{"compound": "orthorhombic TaVMn", "space_group": "Imma", "method": "r2SCAN", "lattice parameter a [Å]": 4.954, "cell parameter along the b axis [Å]": 4.994, "c lattice constant [Å]": 6.731}
{"compound": "tetragonal K2NaIrCl6", "space_group": "I4/m", "method": "r2SCAN", "lattice parameter a [Å]": 6.976, "c lattice constant [Å]": 10.29}
{"compound": "WMoRu3Co3", "space_group": "P-6m2", "system": "Fe substituting for Ru, 1 in 9", "method": "r2SCAN", "lattice parameter a [Å]": 5.278, "c lattice constant [Å]": 4.175, "average bond length at the dopant site (12 nearest neighbors) [Å]": 2.585, "relative variation of the volume per atom [%]": -1.272}
{"compound": "EuI2", "space_group": "Pbca", "method": "PBEsol", "lattice parameter a [Å]": 7.702, "cell parameter along the b axis [Å]": 14.76, "c lattice constant [Å]": 8.077, "experiment": "a = 7.83 Å (X-ray diffraction, on the paper's own axes)"}
{"compound": "fergusonite lutetium niobate", "space_group": "C2/c", "method": "r2SCAN", "lattice parameter a [Å]": 7.010, "cell parameter along the b axis [Å]": 10.83, "c lattice constant [Å]": 5.054, "experiment": "a = 6.981, b = 10.827, c = 5.041 Å (single crystal, single-crystal X-ray diffraction, on the paper's own axes)"}
{"compound": "orthorhombic AgCu2In4", "space_group": "Fmm2", "method": "r2SCAN", "lattice parameter a [Å]": 4.394, "cell parameter along the b axis [Å]": 4.395, "c lattice constant [Å]": 28.69, "density [g cm⁻³]": 8.323, "average nearest-neighbor distance [Å]": 2.812, "average distance between In and its 12 nearest neighbours [Å]": 3.151}
{"compound": "monoclinic Hf4ZrSe10", "space_group": "C2/m", "method": "r²SCAN+D3(BJ)", "lattice parameter a [Å]": 6.508, "cell parameter along the b axis [Å]": 18.79, "c lattice constant [Å]": 6.202}
{"compound": "Cu2CdGeS2Te2", "space_group": "C2", "system": "Ag substituting for Cd, 1 in 4", "method": "r2SCAN", "lattice parameter a [Å]": 12.48, "cell parameter along the b axis [Å]": 5.809, "c lattice constant [Å]": 5.837, "average bond length at the dopant site (4 nearest neighbors) [Å]": 2.651, "relative variation of the volume per atom [%]": -0.689}
{"compound": "tetragonal gallium niobate", "space_group": "I4_1md", "method": "HSE06", "lattice parameter a [Å]": 6.558, "c lattice constant [Å]": 6.030, "density [g cm⁻³]": 5.804, "average nearest-neighbor distance [Å]": 1.934, "shortest interatomic distance [Å]": 1.905}
{"compound": "Mg14CuBi", "space_group": "P-6m2", "system": "Al substituting for Mg (next to 12 Mg), 7.14% Al", "method": "r2SCAN", "lattice parameter a [Å]": 6.263, "c lattice constant [Å]": 10.10, "average bond length at the dopant site (12 nearest neighbors) [Å]": 3.096, "relative variation of the volume per atom [%]": -2.350}
{"compound": "rhombohedral Mg4Ag3Sn", "space_group": "R-3m", "method": "r2SCAN", "lattice parameter a [Å]": 4.749, "c lattice constant [Å]": 23.75, "density [g cm⁻³]": 5.794, "average nearest-neighbor distance [Å]": 2.826, "shortest interatomic distance [Å]": 2.792}
{"compound": "tetragonal V3W2Al", "space_group": "P4/mmm", "system": "Si_Al center, 1-in-4 replacement", "method": "r2SCAN", "lattice parameter a [Å]": 3.127, "c lattice constant [Å]": 8.752, "average bond length at the dopant site (14 nearest neighbors) [Å]": 2.796, "relative variation of the volume per atom [%]": -1.018}
{"compound": "monoclinic Ga2AlPAs2", "space_group": "Cm", "system": "Sb_As center, 1-in-10 replacement", "method": "r2SCAN", "lattice parameter a [Å]": 6.892, "cell parameter along the b axis [Å]": 11.95, "c lattice constant [Å]": 3.981, "average bond length at the dopant site (4 nearest neighbors) [Å]": 2.594, "relative variation of the volume per atom [%]": 1.678}
{"compound": "rhombohedral GaAl2BAs4", "space_group": "R3m", "method": "r2SCAN", "lattice parameter a [Å]": 3.871, "c lattice constant [Å]": 38.13}
{"compound": "tetragonal manganese distannide", "space_group": "I4/mcm", "system": "Ca_Mn center, 25% Ca-doped", "method": "PBEsol", "lattice parameter a [Å]": 6.722, "c lattice constant [Å]": 5.651, "average bond length at the dopant site (10 nearest neighbors) [Å]": 3.045, "relative variation of the volume per atom [%]": 13.45}
{"compound": "InAl2As3", "space_group": "P3m1", "system": "P substituting for As (site 2 of 6), 1 in 24", "method": "r2SCAN", "lattice parameter a [Å]": 4.095, "c lattice constant [Å]": 20.27, "average bond length at the dopant site (4 nearest neighbors) [Å]": 2.471, "relative variation of the volume per atom [%]": -0.458}
{"compound": "rhombohedral americium antimonide", "space_group": "R-3m", "system": "Y_Am center, 1-in-14 replacement", "method": "PBEsol", "lattice parameter a [Å]": 4.371, "c lattice constant [Å]": 10.87, "average bond length at the dopant site (6 nearest neighbors) [Å]": 3.091, "relative variation of the volume per atom [%]": -0.393}
{"compound": "tetragonal AgFeAsO4", "space_group": "I-4", "method": "r2SCAN", "lattice parameter a [Å]": 5.741, "c lattice constant [Å]": 6.087, "density [g cm⁻³]": 5.011, "average nearest-neighbor distance [Å]": 1.841, "average distance between Fe and its 4 nearest neighbours [Å]": 1.982}
{"compound": "1T-niobium disulfide", "system": "C_S center, 12.5% C-doped", "method": "r²SCAN+rVV10", "lattice parameter a [Å]": 3.389, "c lattice constant [Å]": 5.829, "average bond length at the dopant site (3 nearest neighbors) [Å]": 2.029, "relative variation of the volume per atom [%]": -0.726}
{"compound": "monoclinic CdHgTe2", "space_group": "Cm", "method": "PBEsol", "lattice parameter a [Å]": 7.965, "cell parameter along the b axis [Å]": 4.607, "c lattice constant [Å]": 15.09, "density [g cm⁻³]": 6.818, "average nearest-neighbor distance [Å]": 2.820, "average distance between Cd and its 4 nearest neighbours [Å]": 2.819}
{"compound": "monoclinic Ga7AlP3As5", "space_group": "Cm", "system": "S_P center (site 3 of 3), 1-in-6 replacement", "method": "r2SCAN", "lattice parameter a [Å]": 13.10, "cell parameter along the b axis [Å]": 3.982, "c lattice constant [Å]": 13.69, "average bond length at the dopant site (4 nearest neighbors) [Å]": 2.462, "relative variation of the volume per atom [%]": 0.765}
{"compound": "monoclinic Ga7PAs2Sb4", "space_group": "Cm", "method": "r2SCAN", "lattice parameter a [Å]": 7.243, "cell parameter along the b axis [Å]": 4.177, "c lattice constant [Å]": 24.03}
{"compound": "tetragonal Ti5IrGa2", "space_group": "I4/mmm", "method": "r2SCAN", "lattice parameter a [Å]": 4.539, "c lattice constant [Å]": 12.01}
{"compound": "Ir2HgO6", "space_group": "P-31m", "method": "r2SCAN", "lattice parameter a [Å]": 5.285, "c lattice constant [Å]": 4.723}